Calculated properties

HSE06 gives KNa$_2$LaI$_6$ [R3] a calculated minimum direct energy gap of 4.635 eV.

Experiment gives unstrained MgTe (F-43m) a band gap of 3.5 eV (quoted in the Experimental column of Table 1). LDA predicts that magnesium telluride (MgTe) [Fm$\bar{3}$m] (ε$_{biax}$ = +0.5% in the (001) plane) has a calculated minimum direct energy gap of 2.285 eV.

HSE06 predicts that Cs2H6GeO6 [R-3] has a calculated minimum direct energy gap of 5.956 eV.

M06-HF gives TlLiCd$_3$O$_4$ [Cm] a calculated minimum direct energy gap of 8.514 eV.

HSE06 predicts that SrMg$_2$Bi$_2$ [I4/mmm] (+2% (001) biaxial strain, out-of-plane dimension fixed) has a calculated minimum direct energy gap of 0.323 eV, a strain energy per atom of 6.401 meV per atom and a ⟨σ$_∥$⟩ (tension positive) of 1.580 GPa.

rSCAN gives SnMgSe$_2$ [P6$_3$mc] (uniaxially strained by +1.6% along [1$\bar{1}$00]) a calculated minimum direct energy gap of 1.795 eV.

HSE06 gives In$_2$GaP$_3$ [I$\bar{4}$m2] (8 GPa) a calculated minimum direct energy gap of 2.155 eV.

Experiment gives GeO2 (rutile, P42/mnm) a band gap of 4.68 eV (10 K, optical absorption). HSE06 gives GeO2 [C2221] a calculated minimum direct energy gap of 5.418 eV.

r2SCAN gives In4AlGaN6 [Pm] a calculated minimum direct energy gap of 0.522 eV.

HSE06 gives K$_2$TlTaSe$_4$ [I$\bar{4}$2m] (-3.6% (001) biaxial strain, out-of-plane dimension fixed) a calculated minimum direct energy gap of 2.838 eV.

CAM-B3LYP gives BaTa$_2$As$_2$O$_{11}$ [R$\bar{3}$m] (ε$_{biax}$ = +2.4% in the (11$\bar{2}$0) plane) a calculated minimum direct energy gap of 7.496 eV.

HSE06 predicts that ScGaAlN$_3$ [Imm2] (5 GPa) has a calculated minimum direct energy gap of 3.390 eV.